compound; symmetry; case; method; remark; result; measured
SbO5As; P212121, #19; temperature: 300; Boltzmann equation in PET-MAD, on a structure that the potential relaxed and DFT didn't; -; "mean LTC at room temperature (phonon Boltzmann equation, machine-learned force field) 6.05 W/m-K; lattice thermal conductivity along the most conductive direction at room temperature from the Boltzmann transport equation with a machine-learned potential 8.75 W/m-K; κL along the lowest-κ direction at room temperature (MLIP, BTE) 4.18 W/m-K; κL,max/κL,min at room temperature (MLIP, BTE) 2.09; orientation-averaged phonon thermal conductivity at room temperature excluding phonon-isotope scattering (BTE with MLIP force constants) 6.06 W/m-K; mean ratio of phonon linewidth to phonon frequency at room temperature from the Boltzmann equation with MLIP force constants 1.34 %"; -
LiNiVO4 (lithium nickel vanadate); Imma, #74; temperature: 300; Boltzmann equation in PET-OMat, on a structure that the potential relaxed and DFT didn't; without scattering by spins; "mean LTC at room temperature (phonon Boltzmann equation, machine-learned force field) 5.83 W/m-K; lattice thermal conductivity along the most conductive direction at room temperature from the Boltzmann transport equation with a machine-learned potential 6.72 W/m-K; κL along the lowest-κ direction at room temperature (MLIP, BTE) 4.69 W/m-K; κL,max/κL,min at room temperature (MLIP, BTE) 1.43; orientation-averaged phonon thermal conductivity at room temperature excluding phonon-isotope scattering (BTE with MLIP force constants) 5.87 W/m-K; κph(300 K) along a from Boltzmann transport with a machine-learned force field 6.72 W/m-K"; -
Y2S3 (yttrium sulfide); C2/m, #12; temperature: 300; Boltzmann equation in PET-MAD, on a structure that the potential relaxed and DFT didn't; -; "mean LTC at room temperature (phonon Boltzmann equation, machine-learned force field) 2.97 W/m-K; lattice thermal conductivity along the most conductive direction at room temperature from the Boltzmann transport equation with a machine-learned potential 4.96 W/m-K; κL along the lowest-κ direction at room temperature (MLIP, BTE) 1.16 W/m-K; κL,max/κL,min at room temperature (MLIP, BTE) 4.29; orientation-averaged phonon thermal conductivity at room temperature excluding phonon-isotope scattering (BTE with MLIP force constants) 2.99 W/m-K; mean ratio of phonon linewidth to phonon frequency at room temperature from the Boltzmann equation with MLIP force constants 1.96 %"; -
InZn2AgS4; I-4, #82; temperature: 300, grain: 20; Boltzmann equation in PET-MAD, on a structure that the potential relaxed and DFT didn't; -; "mean LTC at room temperature (phonon Boltzmann equation, machine-learned force field) 2.62 W/m-K; lattice thermal conductivity along the most conductive direction at room temperature from the Boltzmann transport equation with a machine-learned potential 2.85 W/m-K; κL along the lowest-κ direction at room temperature (MLIP, BTE) 2.16 W/m-K; κL,max/κL,min at room temperature (MLIP, BTE) 1.32; orientation-averaged phonon thermal conductivity at room temperature excluding phonon-isotope scattering (BTE with MLIP force constants) 2.65 W/m-K; mean ratio of phonon linewidth to phonon frequency at room temperature from the Boltzmann equation with MLIP force constants 1.90 %"; -
TiAl4O8; C2/m, #12; temperature: 300; Boltzmann equation in PET-MAD, on a structure that the potential relaxed and DFT didn't; -; "mean LTC at room temperature (phonon Boltzmann equation, machine-learned force field) 14.48 W/m-K; lattice thermal conductivity along the most conductive direction at room temperature from the Boltzmann transport equation with a machine-learned potential 25.42 W/m-K; κL along the lowest-κ direction at room temperature (MLIP, BTE) 7.63 W/m-K; κL,max/κL,min at room temperature (MLIP, BTE) 3.33; orientation-averaged phonon thermal conductivity at room temperature excluding phonon-isotope scattering (BTE with MLIP force constants) 14.54 W/m-K; mean ratio of phonon linewidth to phonon frequency at room temperature from the Boltzmann equation with MLIP force constants 2.02 %"; -
V2TiO4; C2/m, #12; temperature: 300; Boltzmann equation in PET-OMat, on a structure that the potential relaxed and DFT didn't; without scattering by spins; "mean LTC at room temperature (phonon Boltzmann equation, machine-learned force field) 8.44 W/m-K; lattice thermal conductivity along the most conductive direction at room temperature from the Boltzmann transport equation with a machine-learned potential 9.85 W/m-K; κL along the lowest-κ direction at room temperature (MLIP, BTE) 5.63 W/m-K; κL,max/κL,min at room temperature (MLIP, BTE) 1.75; orientation-averaged phonon thermal conductivity at room temperature excluding phonon-isotope scattering (BTE with MLIP force constants) 8.46 W/m-K; κph(300 K) along a from Boltzmann transport with a machine-learned force field 6.69 W/m-K"; -
calcium-ferrite-type Co2CaO4; -; temperature: 300, grain: 20; Boltzmann equation in PET-MAD, on a structure that the potential relaxed and DFT didn't; -; "mean LTC at room temperature (phonon Boltzmann equation, machine-learned force field) 28.06 W/m-K; lattice thermal conductivity along the most conductive direction at room temperature from the Boltzmann transport equation with a machine-learned potential 47.32 W/m-K; κL along the lowest-κ direction at room temperature (MLIP, BTE) 16.99 W/m-K; κL,max/κL,min at room temperature (MLIP, BTE) 2.78; orientation-averaged phonon thermal conductivity at room temperature excluding phonon-isotope scattering (BTE with MLIP force constants) 28.37 W/m-K; mean ratio of phonon linewidth to phonon frequency at room temperature from the Boltzmann equation with MLIP force constants 0.60 %"; -
YLa3O6; Ia-3, #206; temperature: 300; Boltzmann equation in PET-MAD, on a structure that the potential relaxed and DFT didn't; -; "mean LTC at room temperature (phonon Boltzmann equation, machine-learned force field) 5.68 W/m-K; lattice thermal conductivity along the most conductive direction at room temperature from the Boltzmann transport equation with a machine-learned potential 5.68 W/m-K; κL along the lowest-κ direction at room temperature (MLIP, BTE) 5.68 W/m-K; κL,max/κL,min at room temperature (MLIP, BTE) 1.00; orientation-averaged phonon thermal conductivity at room temperature excluding phonon-isotope scattering (BTE with MLIP force constants) 5.68 W/m-K; mean ratio of phonon linewidth to phonon frequency at room temperature from the Boltzmann equation with MLIP force constants 2.23 %"; -
Al4CdAs4S; R3m, #160; temperature: 300; Boltzmann equation in PET-MAD, on a structure that the potential relaxed and DFT didn't; -; "mean LTC at room temperature (phonon Boltzmann equation, machine-learned force field) 20.57 W/m-K; lattice thermal conductivity along the most conductive direction at room temperature from the Boltzmann transport equation with a machine-learned potential 26.45 W/m-K; κL along the lowest-κ direction at room temperature (MLIP, BTE) 8.81 W/m-K; κL,max/κL,min at room temperature (MLIP, BTE) 3.00; orientation-averaged phonon thermal conductivity at room temperature excluding phonon-isotope scattering (BTE with MLIP force constants) 20.87 W/m-K; mean ratio of phonon linewidth to phonon frequency at room temperature from the Boltzmann equation with MLIP force constants 0.50 %"; -
Cs2GeTe4; P21/c, #14; temperature: 300; Boltzmann equation in PET-MAD, on a structure that the potential relaxed and DFT didn't; -; "mean LTC at room temperature (phonon Boltzmann equation, machine-learned force field) 0.216 W/m-K; lattice thermal conductivity along the most conductive direction at room temperature from the Boltzmann transport equation with a machine-learned potential 0.24 W/m-K; κL along the lowest-κ direction at room temperature (MLIP, BTE) 0.19 W/m-K; κL,max/κL,min at room temperature (MLIP, BTE) 1.21; orientation-averaged phonon thermal conductivity at room temperature excluding phonon-isotope scattering (BTE with MLIP force constants) 0.22 W/m-K; mean ratio of phonon linewidth to phonon frequency at room temperature from the Boltzmann equation with MLIP force constants 5.57 %"; -
Y2Te3 (yttrium(III) telluride); Fddd, #70; temperature: 300; Boltzmann equation in PET-MAD, on a structure that the potential relaxed and DFT didn't; -; "mean LTC at room temperature (phonon Boltzmann equation, machine-learned force field) 2.33 W/m-K; lattice thermal conductivity along the most conductive direction at room temperature from the Boltzmann transport equation with a machine-learned potential 2.42 W/m-K; κL along the lowest-κ direction at room temperature (MLIP, BTE) 2.22 W/m-K; κL,max/κL,min at room temperature (MLIP, BTE) 1.09; orientation-averaged phonon thermal conductivity at room temperature excluding phonon-isotope scattering (BTE with MLIP force constants) 2.35 W/m-K; mean ratio of phonon linewidth to phonon frequency at room temperature from the Boltzmann equation with MLIP force constants 1.13 %"; -
CdGeP2 (cadmium germanium phosphide); I-42d, #122; temperature: 300; Boltzmann equation in PET-MAD, on a structure that the potential relaxed and DFT didn't; -; "mean LTC at room temperature (phonon Boltzmann equation, machine-learned force field) 13.25 W/m-K; lattice thermal conductivity along the most conductive direction at room temperature from the Boltzmann transport equation with a machine-learned potential 13.47 W/m-K; κL along the lowest-κ direction at room temperature (MLIP, BTE) 12.79 W/m-K; κL,max/κL,min at room temperature (MLIP, BTE) 1.05; orientation-averaged phonon thermal conductivity at room temperature excluding phonon-isotope scattering (BTE with MLIP force constants) 13.72 W/m-K; mean ratio of phonon linewidth to phonon frequency at room temperature from the Boltzmann equation with MLIP force constants 0.80 %"; thermal conductivity = 11 W/(m K) (300 K)
UNa4O5; I4/m, #87; temperature: 300; Boltzmann equation in PET-OMat, on a structure that the potential relaxed and DFT didn't; -; "mean LTC at room temperature (phonon Boltzmann equation, machine-learned force field) 4.52 W/m-K; lattice thermal conductivity along the most conductive direction at room temperature from the Boltzmann transport equation with a machine-learned potential 6.18 W/m-K; κL along the lowest-κ direction at room temperature (MLIP, BTE) 3.69 W/m-K; κL,max/κL,min at room temperature (MLIP, BTE) 1.68; orientation-averaged phonon thermal conductivity at room temperature excluding phonon-isotope scattering (BTE with MLIP force constants) 4.52 W/m-K; mean ratio of phonon linewidth to phonon frequency at room temperature from the Boltzmann equation with MLIP force constants 3.88 %"; -
Na2Sr2Si5O13; P-1; temperature: 300; Boltzmann equation in PET-MAD, on a structure that the potential relaxed and DFT didn't; -; "mean LTC at room temperature (phonon Boltzmann equation, machine-learned force field) 1.35 W/m-K; lattice thermal conductivity along the most conductive direction at room temperature from the Boltzmann transport equation with a machine-learned potential 2.00 W/m-K; κL along the lowest-κ direction at room temperature (MLIP, BTE) 0.84 W/m-K; κL,max/κL,min at room temperature (MLIP, BTE) 2.36; orientation-averaged phonon thermal conductivity at room temperature excluding phonon-isotope scattering (BTE with MLIP force constants) 1.36 W/m-K; mean ratio of phonon linewidth to phonon frequency at room temperature from the Boltzmann equation with MLIP force constants 3.60 %"; -
SnIn5Sb3Te; P1, #1; temperature: 300, grain: 20; Boltzmann equation in PET-MAD, on a structure that the potential relaxed and DFT didn't; without scattering by electrons; "mean LTC at room temperature (phonon Boltzmann equation, machine-learned force field) 6.56 W/m-K; lattice thermal conductivity along the most conductive direction at room temperature from the Boltzmann transport equation with a machine-learned potential 6.80 W/m-K; κL along the lowest-κ direction at room temperature (MLIP, BTE) 6.42 W/m-K; κL,max/κL,min at room temperature (MLIP, BTE) 1.06; orientation-averaged phonon thermal conductivity at room temperature excluding phonon-isotope scattering (BTE with MLIP force constants) 6.59 W/m-K; κph(300 K) along a from Boltzmann transport with a machine-learned force field 6.53 W/m-K"; -
chalcopyrite CuBS2; -; temperature: 300; Boltzmann equation in PET-MAD, on a structure that the potential relaxed and DFT didn't; -; "mean LTC at room temperature (phonon Boltzmann equation, machine-learned force field) 10.25 W/m-K; lattice thermal conductivity along the most conductive direction at room temperature from the Boltzmann transport equation with a machine-learned potential 11.38 W/m-K; κL along the lowest-κ direction at room temperature (MLIP, BTE) 9.68 W/m-K; κL,max/κL,min at room temperature (MLIP, BTE) 1.18; orientation-averaged phonon thermal conductivity at room temperature excluding phonon-isotope scattering (BTE with MLIP force constants) 10.40 W/m-K; mean ratio of phonon linewidth to phonon frequency at room temperature from the Boltzmann equation with MLIP force constants 1.62 %"; -
Gd2NaSe3; C2/m, #12; temperature: 300; Boltzmann equation in PET-OMat, on a structure that the potential relaxed and DFT didn't; "without scattering by electrons or spins; metallic, and in good metals electrons carry most of the heat; the lattice part leaves out scattering by electrons, so may be too high"; "mean LTC at room temperature (phonon Boltzmann equation, machine-learned force field) 4.74 W/m-K; lattice thermal conductivity along the most conductive direction at room temperature from the Boltzmann transport equation with a machine-learned potential 5.44 W/m-K; κL along the lowest-κ direction at room temperature (MLIP, BTE) 3.97 W/m-K; κL,max/κL,min at room temperature (MLIP, BTE) 1.37; orientation-averaged phonon thermal conductivity at room temperature excluding phonon-isotope scattering (BTE with MLIP force constants) 4.82 W/m-K; κph(300 K) along a from Boltzmann transport with a machine-learned force field 5.16 W/m-K"; -
Sc4Ge3O12; P-1; temperature: 300, grain: 20; Boltzmann equation in PET-MAD, on a structure that the potential relaxed and DFT didn't; -; "mean LTC at room temperature (phonon Boltzmann equation, machine-learned force field) 5.39 W/m-K; lattice thermal conductivity along the most conductive direction at room temperature from the Boltzmann transport equation with a machine-learned potential 6.18 W/m-K; κL along the lowest-κ direction at room temperature (MLIP, BTE) 4.75 W/m-K; κL,max/κL,min at room temperature (MLIP, BTE) 1.30; orientation-averaged phonon thermal conductivity at room temperature excluding phonon-isotope scattering (BTE with MLIP force constants) 5.41 W/m-K; mean ratio of phonon linewidth to phonon frequency at room temperature from the Boltzmann equation with MLIP force constants 2.73 %"; -
VAuO4; P-1, #2; temperature: 300; Boltzmann equation in PET-OMat, on a structure that the potential relaxed and DFT didn't; -; "mean LTC at room temperature (phonon Boltzmann equation, machine-learned force field) 8.15 W/m-K; lattice thermal conductivity along the most conductive direction at room temperature from the Boltzmann transport equation with a machine-learned potential 11.13 W/m-K; κL along the lowest-κ direction at room temperature (MLIP, BTE) 3.26 W/m-K; κL,max/κL,min at room temperature (MLIP, BTE) 3.41; orientation-averaged phonon thermal conductivity at room temperature excluding phonon-isotope scattering (BTE with MLIP force constants) 8.15 W/m-K; mean ratio of phonon linewidth to phonon frequency at room temperature from the Boltzmann equation with MLIP force constants 2.05 %"; -
pseudobrookite-type iron dititanate; -; temperature: 300; Boltzmann equation in PET-OMat, on a structure that the potential relaxed and DFT didn't; without scattering by spins; "mean LTC at room temperature (phonon Boltzmann equation, machine-learned force field) 4.97 W/m-K; lattice thermal conductivity along the most conductive direction at room temperature from the Boltzmann transport equation with a machine-learned potential 6.07 W/m-K; κL along the lowest-κ direction at room temperature (MLIP, BTE) 4.37 W/m-K; κL,max/κL,min at room temperature (MLIP, BTE) 1.39; orientation-averaged phonon thermal conductivity at room temperature excluding phonon-isotope scattering (BTE with MLIP force constants) 4.98 W/m-K; κph(300 K) along a from Boltzmann transport with a machine-learned force field 6.07 W/m-K"; -
ZnSrOSe; P63mc, #186; temperature: 300; Boltzmann equation in PET-MAD, on a structure that the potential relaxed and DFT didn't; -; "mean LTC at room temperature (phonon Boltzmann equation, machine-learned force field) 5.13 W/m-K; lattice thermal conductivity along the most conductive direction at room temperature from the Boltzmann transport equation with a machine-learned potential 5.94 W/m-K; κL along the lowest-κ direction at room temperature (MLIP, BTE) 3.50 W/m-K; κL,max/κL,min at room temperature (MLIP, BTE) 1.70; orientation-averaged phonon thermal conductivity at room temperature excluding phonon-isotope scattering (BTE with MLIP force constants) 5.23 W/m-K; mean ratio of phonon linewidth to phonon frequency at room temperature from the Boltzmann equation with MLIP force constants 1.32 %"; -